DFT results

Crystal	Symmetry	System	Theory	Remark	Highest Γ-point phonon frequency [cm⁻¹]	measured
gamma-InSe	R3m	ε_[0001] = +3%, uniaxial	PET-OMat-S+D3(BJ) (machine-learned potential)	without LO-TO splitting	221	unstrained InSe (gamma (layered), R3m): highest zone-centre phonon 227 cm⁻¹ (Raman)
Au2Bi	Fd-3m	at 1.5 GPa	PBE	without LO-TO splitting	178	-